Ba3Mn2O8 (R-3m): calculated and measured properties

Lattice constant a
- expt.: 5.711 Å (rhombohedral (hexagonal setting), powder, 300 K, hexagonal setting, diffraction)
- expt.: 5.711 Å (295 K, diffraction)
- calculated, r2SCAN meta-GGA: 5.716 Å
- calculated, HSE06 hybrid DFT: 5.731 Å
- calculated, DFT (PBEsol): 5.659 Å

Lattice constant c
- expt.: 21.444 Å (295 K, diffraction)
- expt.: 21.444 Å (rhombohedral (hexagonal setting), powder, 300 K, hexagonal setting, diffraction)
- expt.: 21.44 Å (trigonal R-3m, hexagonal setting, X-ray and neutron powder diffraction)
- calculated, r2SCAN meta-GGA: 21.44 Å
- calculated, HSE06 hybrid DFT: 21.38 Å
- calculated, DFT (PBEsol): 21.25 Å

Volume
- expt.: 15.53 Å³/atom (295 K, diffraction)
- calculated, DFT (PBEsol): 15.11 Å³/atom
- calculated, r2SCAN+U: 15.57 Å³/atom
- calculated, r2SCAN meta-GGA: 15.55 Å³/atom
- calculated, HSE06 hybrid DFT: 15.6 Å³/atom
- calculated, SevenNet-l3i5 (machine-learned potential): 16.32 Å³/atom
- calculated, PET-OMat-S (machine-learned potential): 16.25 Å³/atom
- calculated, DFT (PBE): 15.97 Å³/atom
- calculated, r2SCAN+rVV10: 15.29 Å³/atom
- calculated, MS0: 15.78 Å³/atom
- calculated, HISS: 15.37 Å³/atom

Density
- expt.: 5.25 g/cm³
- calculated, r2SCAN+rVV10: 5.43 g/cm³
- calculated, r2SCAN+U: 5.33 g/cm³
- calculated, r2SCAN meta-GGA: 5.34 g/cm³
- calculated, HSE06 hybrid DFT: 5.32 g/cm³
- calculated, DFT (PBEsol): 5.495 g/cm³
- calculated, DFT (PBE): 5.2 g/cm³